First-principles data

orthorhombic SrPdNiGa$_5$ [Imm2]; DFT-PBEsol; electronic density of states near the Fermi level (within about 0.2 eV) 0.297 states/eV per atom; VRH shear modulus G 42.49 GPa; modulus of elasticity (Hill average) 108.4 GPa; ν$_{VRH}$ 0.275; polycrystalline longitudinal elastic wave velocity v$_l$ 4.404 km s⁻¹; polycrystalline shear wave velocity 2.452 km s⁻¹
tetragonal Ca$_6$ZnGa(100) slab [I4/mmm], 7.8 Å thick film; MACE-MPA-0 (machine-learned potential); E$_{surf}$ 0.5 J/m^2
delafossite AgAlO2 [R-3m], Sb substituting for Al, 1 in 16; DD-r2SCANH; calculated widest gap in the density of states around E$_F$ 2.156 eV; calculated E$_{LUMO}$ − E$_{HOMO}$ 0.000 eV; vs experiment: undoped AgAlO2 (3-layer polytype, R-3m): band gap 3.2 eV (powder, diffuse reflectance)
monoclinic Ba$_2$UCu$_2$S$_5$ [C2/m], neutral Ba vacancy, supercell size: 30 atoms; hybrid DFT (HSE06); calculated widest gap in the density of states around E$_F$ 0.516 eV; calculated E$_{LUMO}$ − E$_{HOMO}$ 0.516 eV; total spin moment per cell 4 μ_B; highest spin magnetic moment among all atomic sites 1.526 μ_B
orthorhombic Fe$_5$PtPdNi$_3$(010) slab [Amm2], 3.6 Å thick film; BLYP; electronic density of states near the Fermi level (within about 0.2 eV) 0.931 states/eV per atom; highest spin magnetic moment among all atomic sites 2.996 μ_B
tetragonal NbRhNi$_2$ [P4/mmm]; DFT (r2SCAN); cell length a 3.695 Å; c-axis length 3.781 Å; density 10.07 g/cc; mean nearest-neighbour distance 2.613 Å; mean nearest-neighbour (NN) distance of niobium for a coordination number of 12 2.633 Å
orthorhombic FeAl$_6$ [Cmcm], Sn incorporated on the Fe sublattice, 16.7% Sn doping; DFT-PBEsol; electronic density of states near the Fermi level (within about 0.4 eV) 0.428 states/eV per atom
rhombohedral Y$_2$Sc$_5$InN$_8$ [R3m], neutral Sc vacancy (site 2 of 5), supercell size: 48 atoms; hybrid DFT (HSE06) (remark: doubtful: the moment doesn't fit the electron count, so bands are partly filled on this k-mesh); calculated widest gap in the density of states around E$_F$ 1.057 eV; calculated E$_{LUMO}$ − E$_{HOMO}$ 0.000 eV; total spin moment per cell 2.5 μ_B; highest spin magnetic moment among all atomic sites 0.480 μ_B
Ba3CaRu2O9 [P63/mmc], Mo substituting for Ru, 1 in 4; DFT (r2SCAN) (remark: not the ground state); substitutional energy -4.2 eV
Ca6Pt5Au [Immm], (001) surface, 7.3 Å film; HISS; calculated VBM–CBM gap 0.0 eV
monoclinic CdGa$_2$GeO$_6$ [C2/c]; DFT-PBEsol; VRH shear modulus G 36.82 GPa; modulus of elasticity (Hill average) 98.36 GPa; ν$_{VRH}$ 0.336; polycrystalline longitudinal elastic wave velocity v$_l$ 5.225 km s⁻¹; polycrystalline shear wave velocity 2.598 km s⁻¹
V3Mo2Cr4 [P-3m1], (10-10) surface, 14.4 Å film; hybrid DFT (HSE06); workfunction 4.0 eV
monoclinic Cd$_2$ZnSeTe$_2$(010) slab [Cm], 6.6 Å thick film; hybrid DFT (HSE06); ionization potential 5.9 eV
tetragonal Mg$_2$Y [I4$_1$/amd]; hybrid DFT (HSE06); electronic density of states near the Fermi level (within about 0.4 eV) 0.721 states/eV per atom
ZrMnPt2, (100) film, about 8 Å thick, with Ti for the outermost Mn; hybrid DFT (HSE06) (remark: doubtful); workfunction 4.1 eV
tetragonal SrCuGe [P4/nmm], neutral Cu vacancy, supercell size: 24 atoms, reference: pure elements; hybrid DFT (HSE06) (remark: doubtful: it includes the strain energy of another functional's geometry); defect formation energy 1.1 eV
hexagonal SrAg$_4$Zn [P$\bar{6}$m2]; MACE-MPA-0 (machine-learned potential); V/N 22 Å3/atom
L12 Ni$_3$Ge(111) slab [Pm$\bar{3}$m], 6.1 Å thick film; DFT-PBEsol; E$_{surf}$ 1.9 J/m^2
tetragonal KNaSmTaO$_5$ [P4/nmm], Ag incorporated on the Na sublattice, 1 in every 4 substituted; r2SCAN+SOC; total spin moment per cell 19.92 μ_B; highest spin magnetic moment among all atomic sites 4.800 μ_B; largest orbital moment magnitude on any atom 0.580 μ_B
Cs2As2P [Fmmm]; DFT-PBEsol (remark: doubtful: the cell and its end members may not have kept one structure); excess enthalpy over a mechanical mixture of Fmmm Cs$_2$As$_3$ and Fmmm Cs$_2$P$_3$ 18.93 meV atom⁻¹
CdHg4Se2Te3 [R3m]; DFT-PBEsol; VRH shear modulus G 13.74 GPa; modulus of elasticity (Hill average) 37.38 GPa; C11 67.53 GPa; C12 35.41 GPa; C13 30.82 GPa; C33 72.24 GPa
tetragonal LaVNiP$_2$(100) slab [I$\bar{4}$m2], 7.6 Å thick film; DFT (r2SCAN); ionization potential 3.9 eV
tetragonal WRh$_6$Sn [P4/mmm]; r2SCAN+D3(BJ); electronic density of states near the Fermi level (within about 0.4 eV) 0.619 states/eV per atom
triclinic BaSrCu$_2$O$_8$ [P1]; SevenNet-0 (machine-learned potential) (remark: doubtful: it relaxed to a cell whose proportions differ from the given one's by over 8%); V/N 15 Å3/atom